formula & symmetry & case & experiment & functional & remark & computed band gap [eV] \\
\hline
monoclinic KAsSe2 & Cc & at the r2SCAN+rVV10 geometry & - & QSGW & - & 3.38 \\
spinel MoNa2O4 & - & - & optical gap 4.57 eV (absorption edge from [F(R)hv]^2 plot, UV-Vis diffuse reflectance) & r2SCANh & - & 5.82 \\
tetragonal silver aluminum telluride AgAlTe2 & I-42d & - & band gap 2.3 eV & r2SCANh & - & 2.25 \\
BaH2 & Pnma & - & - & BEEF-vdW & - & 3.21 \\
tetragonal LaOCl & P4/nmm & - & - & r2SCAN0 & - & 6.79 \\
monoclinic Ta2K3AsS11 & Cc & - & optical gap 2.21 eV (powder, electronic absorption spectroscopy) & HSE06, corrected for spin-orbit coupling & - & 2.80 \\
SrCd2Sb2 & P-3m1 & on the r2SCAN+rVV10 structure & - & PBEsol with ACBN0's U's & with no U on a p shell & 0.00 \\
B6P & R-3m & - & band gap 3.4 eV (rhombohedral, 298 K, indirect) & r2SCAN-L & - & 2.51 \\
inverse spinel In2MgS4 & Imma & - & - & r2SCAN+D3 & - & 1.60 \\
potassium red bronze (Mo3KO9) & - & - & - & PBE0 & - & 1.73 \\
monoclinic BaKB5O9 & P21/c & - & - & optB86b-vdW & - & 5.14 \\
joegoldsteinite (Cr2MnS4) & - & - & - & revPBE & - & 0.84 \\
monoclinic potassium tungsten oxide K2WO4 & C2/m & - & - & HSE06 hybrid DFT & - & 6.14 \\
tetragonal BiOI & P4/nmm & - & band gap 1.74 eV (matlockite, indirect) & rev-vdW-DF2 & - & 1.48 \\
pyrite-type OsS2 & Pa-3 & - & optical gap 2.0 eV (300 K, direct) & B3LYP & - & 1.50 \\
orthorhombic barium mercury selenide BaHgSe2 & Pmc21 & at the r2SCAN+rVV10 geometry & band gap 1.56 eV (optical diffuse reflectance spectroscopy) & G0W0 from r2SCAN & - & 1.93 \\
zinc-blende CdS & F-43m & - & band gap 2.5 eV (cubic, 298 K) & r2SCAN+D3 & - & 1.58 \\
γ-Si3N4 & - & - & band gap 4.8 eV (c (cubic)) & revPBE+D3 & - & 3.52 \\
rutile SnO2 & - & - & band gap 3.6 eV (tetragonal) & HSE06+D3 & - & 3.13 \\
orthorhombic VPbO3Cl & Pnma & - & band gap 2.25 eV (powder, diffuse reflectance) & HSEsol & - & 3.25 \\
PbCl2-type BaBr2 & - & at the r2SCAN+rVV10 geometry & - & LAK & - & 4.82 \\
monoclinic CdNa2Ge2S6 & Cc & - & - & optB86b-vdW & - & 2.18 \\
orthorhombic SrB4O7 & Pmn21 & - & optical gap 10.33 eV (orthorhombic Pmn21, optical absorption edge) & r2SCANh & - & 9.00 \\
orthorhombic FeSO4 & Pnma & - & - & revTPSS & - & 0.99 \\
T′-phase CuNd2O4 & - & structure optimized with r2SCAN+U & - & HISS & 4f levels left out & 3.32 \\
tetragonal Tl6SeI4 & P4/mnc & at the r2SCAN+rVV10 geometry & band gap 1.86 eV (tetragonal, direct) & G0W0 from HSE06 & - & 2.55 \\
M-type hexaferrite Fe12BaO19 & - & structure optimized with r2SCAN+U & - & CAM-B3LYP & - & 5.74 \\
double perovskite WMgBa2O6 & - & - & - & HSE06, corrected for spin-orbit coupling & - & 4.40 \\
rhombohedral thallium bismuth telluride TlBiTe2 & R-3m & - & - & HSE06 hybrid DFT & - & 0.79 \\
ZrI3 & Pmmn & - & - & vdW-DF-cx & - & 0.00 \\
monoclinic copper manganese oxide CuMnO2 & C2/m & structure optimized with r2SCAN+U & - & HISS & - & 2.56 \\
cubic Hf3N4 & I-43d & - & band gap 1.8 eV (cubic Th3P4 type, nearly direct; spectroscopy combined with theory, soft X-ray spectroscopy) & rVV10 & - & 1.07 \\